DFT results

DFT (PBEsol) predicts that CsRbMgI4 (Cmcm) has an electron band mass of 0.43 mₑ.

DFT (PBEsol) predicts that TiNbC (No. 156) (P3m1 atomic arrangement with 25% mixed pairs) has a mean atomic volume of 13.3 Å3/atom.

r2SCAN meta-GGA gives Heusler MnCo2Si (No. 225) (+2.4% isotropic strain within the (001) plane) a magnetic moment of 1.25 μB per atom. Measurements on unstrained MnCo2Si (L2_1 full Heusler, Fm-3m) find a saturation moment per atom of 1.268 μB (4 K, neutron diffraction).

r2SCAN meta-GGA gives Ti2TaMoRh2 (No. 99) (keeping the Ti2TaMoCu2 lattice) a N(E) within ~0.2 eV of E_F of 0.895 states/eV per atom.

HSE06 hybrid DFT predicts that FeRh3Ni3 (No. 107) (remark: doubtful: the cell isn't fully relaxed) has a calculated band gap E_g of 0.00 eV.

HISS predicts that Pd6SbTe2 (No. 107) has a N(E) within ~0.2 eV of E_F of 0.298 states/eV per atom.

DFT (PBEsol) gives ScCr4C4 (No. 87) (keeping the YCr4C4 lattice) an average nearest-neighbor distance ⟨d_NN⟩ of 1.964 Å and an avg. NN distance at the Sc site (8 neighbors) of 2.544 Å.

DFT (PBEsol) predicts that TiMo5Al2 (No. 115) has a ΔE_f of -0.27 eV/atom.

DFT-LDA predicts that Ga6PAs5 (C2) has a m_h* (harmonic average over directions) of 0.063 mₑ.

HSE06+D3 gives C4H6N6O3 (No. 15) (at 3 GPa) a mean atomic volume of 8.3 Å3/atom. Experiment gives C4H6N6O3 (C2/c) at ambient pressure a volume of 9.76 Å³/atom (100 K, diffraction).

DD-RSH-CAM predicts that Y3GaO6 (Cmc21) (at 5 GPa) has an absorption edge at α = 10 μm⁻¹ of 7.608 eV, a reflectance at 589 nm of 8.720 %, an index of refraction n for 589 nm light of 1.838, an extinction coefficient at 589 nm of 0.000, an index of refraction n for 193 nm light of 2.089 and an extinction coefficient at 193 nm of 0.000.

SOGGA gives FeO2I (No. 12) a magnetic moment of 0.00 μB per atom.

PET-OMat-S (machine-learned potential) predicts that TaNiCo2 (No. 123) has a lowest optical phonon frequency at Γ (imaginary shown as negative) of 152.5 cm-1.

r2SCAN meta-GGA gives Ag7AuAl2Sb (No. 8) a ΔE_f of -0.03 eV/atom.

r2SCAN meta-GGA predicts that LiAgAuTaTe4 (No. 16) has a mean atomic volume of 33.1 Å3/atom.

SCAN gives Sn3SeSTe (No. 15) (remark: doubtful: it includes the strain energy of another functional's geometry) a ΔE_f of -0.27 eV/atom.

SevenNet-0 (machine-learned potential) gives SrAu2GeS2Se2 (No. 1) (remark: doubtful: it relaxed to a cell whose proportions differ from the given one's by over 8%) a shear modulus (VRH average) of 3.21 GPa, a polycrystalline Young's modulus (Hill) of 8.33 GPa, a highest Gamma-point phonon wavenumber of the calculated cell of 321.4 cm-1, a relative energy vs. C2 ordering of -15.14 meV per atom, a Poisson's ratio (Hill) of 0.298 and a longitudinal wave velocity of the polycrystalline aggregate of 1.460 km s⁻¹.

DFT (PBEsol) predicts that Co5Ni2 (C2/m) has a ΔE_f of 0.00 eV/atom.

rev-vdW-DF2 gives PAt3 (No. 148) (+1.5% isotropic strain within the (0001) plane) an a-axis length of 7.284 Å, a lattice constant c of 20.01 Å and a crystal density of 7.164 g/cm³.

DFT (PBEsol) gives ordered Mg0.5Cd0.5Se (No. 160) a K_0 of 50 GPa.

r2SCAN+D3(BJ) gives C4H6N6S3 (C2/c) a calculated band gap E_g of 1.92 eV.

HSE12s gives Pb3MoO6 (C2/m) (-3% biaxial strain in the (001) plane, other dimensions held) a calculated band gap E_g of 1.95 eV.

SevenNet-l3i5 (machine-learned potential) predicts that Nb3IrPdIn3 (P-6) has a lowest optical phonon frequency at Γ (imaginary shown as negative) of -34.21 cm-1.

LC-ωPBE gives MgSnSeTe (No. 186) (keeping the CdSnSeTe lattice) a calculated band gap E_g of 5.19 eV.

AM05 gives ZrW2NbC4 (No. 12) (+2.4% equibiaxial strain in (001), other strain components zero) a N(E) within ~0.2 eV of E_F of 0.296 states/eV per atom.

rSCAN predicts that TeO2Br2 (No. 123) has a N(E) within ~0.2 eV of E_F of 0.516 states/eV per atom.

SOGGA predicts that TaRuCoGa (No. 111) has a magnetic moment of 0.20 μB per atom.

DFT-LDA predicts that Hf4Ni3 (P6/mmm) has a calculated band gap E_g of 0.00 eV.

HSE06 hybrid DFT gives Al4CN2O (I-42m) a calculated band gap E_g of 3.03 eV.

DFT (PBEsol) gives Mg3V2O8 (No. 166) a calculated lowest direct band-gap energy E_dir of 3.236 eV. In experiments on Mg3V2O8 (Cmce), the optical gap is 3.85 eV (fundamental absorption boundary, optical absorption).

SevenNet-0 (machine-learned potential) gives Ba4NiAsO8 (No. 65) (remark: without LO-TO splitting) a highest optical phonon frequency at Γ of 615 cm-1.

OFR2 predicts that Co2AgGe4 (No. 166) (remark: doubtful: it includes the strain energy of another functional's geometry) has a ΔE_f of -0.06 eV/atom.